| compound | space group | case | functional | remark | result | expt. |
|---|---|---|---|---|---|---|
| Li2MgNb2O7 | I4/mmm | - | MACE-MPA-0 (machine-learned potential) | without LO-TO splitting | highest phonon wavenumber at q = 0 (without LO–TO splitting) 808 cm⁻¹ | - |
| TaWO4 | P-421m | -1.5% [100] uniaxial strain | DFT-PBEsol | - | volume per atom 11.4 Å³/atom | - |
| TiO2 | Pnma | - | B3LYP | - | calculated Eg 4.93 eV | TiO2 (phase not stated): band gap = 3.2 eV (pure) |
| CsCl-type CoAl | - | - | DFT (LDA) | - | N(E) within ~0.2 eV of EF 0.401 states/eV per atom; average band velocity magnitude at EF 3.383 10⁵ m/s; modulus of rigidity (Hill average) 123.1 GPa; isotropic Young's modulus in the Voigt–Reuss–Hill (VRH) scheme 308.7 GPa; elastic stiffness constant C11 321.7 GPa; elastic stiffness constant C12 152.6 GPa | Young's modulus = 300 GPa (B2, 250 K) |
| GaAlNSb | P3m1 | - | PET-OMat-S (machine-learned potential) | - | formation energy per atom -0.07 eV/atom | - |
| MnP-type CrP | Pnma | (001) biaxial strain, ε = +1.5% | DFT-PBE | - | N(E) within ~0.2 eV of EF 0.808 states/eV per atom | - |
| AgCuAuSn | F-43m | - | MACE-MPA-0 (machine-learned potential) | - | volume per atom 18.0 Å³/atom | - |
| MnFeNi2 | Pmmm | - | DFT-r2SCAN | - | N(E) within ~0.4 eV of EF 0.570 states/eV per atom; largest on-site spin moment 3.467 μ_B | - |
| SnSi6C7 | R3m | - | DFT-r2SCAN | doubtful: it includes the strain energy of another functional's geometry | formation energy per atom -0.11 eV/atom | - |
| PbZnSSe | P4/mmm | - | DFT-PBE | - | N(E) within ~0.2 eV of EF 0.213 states/eV per atom; average band velocity magnitude at EF 7.187 10⁵ m/s | - |
| W2SeTe3 | P3m1 | +1.2% [11-20] uniaxial strain | rev-vdW-DF2 | - | lattice constant a 3.490 Å; unit-cell parameter c 13.83 Å; density 9.370 g/cm^3; mean nearest-neighbour distance 2.679 Å; shortest Se–neighbor distance in the first coordination shell 2.572 Å; maximum distance from Se to its first-shell neighbors 2.581 Å | - |
| Pb2HfNbO6 | P4/mmm | - | SevenNet-l3i5 (machine-learned potential) | - | formation energy per atom -2.22 eV/atom | - |
| In4Al4P4Sb3As | R3m | (0001) biaxial strain, ε = -1% | DFT-r2SCAN | - | strain energy 2.344 meV/atom; average in-plane stress (tensile positive) -1.434 GPa | - |
| Ti5Nb2C3N4 | R3m | - | DFT-r2SCAN | - | volume per atom 10.2 Å³/atom | - |
| CsCl-type CoSi | Pm-3m | - | DFT-r2SCAN | - | volume per atom 10.7 Å³/atom | - |
| MnCoNi2 | Pmmm | +0.5% [100] uniaxial strain | DFT-PBEsol | - | maximum distance from Co to its first-shell neighbors 2.474 Å; mean lateral strain ε_lat -0.114 % | - |
| GaAl4P3As2 | Imm2 | (001) biaxial strain, ε = +3% | DFT-PBE | - | calculated Eg 1.28 eV | - |
| SiO2 | I41/amd | - | DFT-HSE06 | - | calculated min. direct gap 8.547 eV | SiO2 (P42/mnm): optical gap = 8.75 eV (single crystal, 290 K, optical absorption threshold) |
| Li2CoCl4 | Cmmm | (001) biaxial strain, ε = -3% | MACE-MPA-0 (machine-learned potential) | - | strain energy 6.953 meV/atom; average in-plane stress (tensile positive) -1.961 GPa | - |
| CoAu2InSn | P3m1 | - | WC | - | magnetic moment per atom 0.31 μB per atom | - |
| In2Ga4Se3S3 | - | 2D sheet, uniaxially strained by +6% along a shortest lattice vector | DFT-PBE | doubtful | valence band maximum below the vacuum level 5.90 eV | - |
| Tl2PbSnF6 | P4/mmm | - | DFT (LDA) | - | calculated Eg 0.75 eV | - |
| tetrataenite (NiFe) | - | (001) biaxial strain, ε = -0.75% | PET-OMat-S (machine-learned potential) | - | strain energy 0.871 meV/atom; average in-plane stress (tensile positive) -1.700 GPa | - |
| LiH | Fm-3m | -1.5% uniaxial strain along [110] | PBE+D3(BJ) | - | softest optical mode frequency at q = 0 (negative if unstable) 663.8 cm⁻¹ | - |
| Mg2CdZnO4 | Pm | - | MACE-MPA-0 (machine-learned potential) | - | volume per atom 13.3 Å³/atom | - |
| FePt2Ni9 | P4/mmm | (110) biaxial strain, ε = +2% | DFT-PBEsol | - | volume per atom 11.6 Å³/atom | - |
| ZrS2 | - | 2D sheet, ε = +1.5% along the shortest lattice translation, zero transverse strain | GFN1-xTB (tight binding) | - | calculated min. direct gap 1.106 eV | - |
| KLaAl2As2 | Pm | - | PBE+D4 | - | formation energy per atom -0.40 eV/atom | - |
| Ca6N2PSb | P4/mmm | - | PET-OMat-S (machine-learned potential) | - | elastic stiffness constant C44 47.93 GPa | - |
| Pb3Ti2SnO9 | Cm | - | optB86b-vdW | doubtful | electron effective mass 1.43 mₑ | - |
| VHfZrNbO8 | I-4 | - | MACE-MPA-0 (machine-learned potential) | - | volume per atom 11.2 Å³/atom | - |
| HfSiC2 | P3m1 | -1.5% biaxial strain in the (0001) plane | GLLB-SC | - | calculated min. direct gap 1.710 eV | - |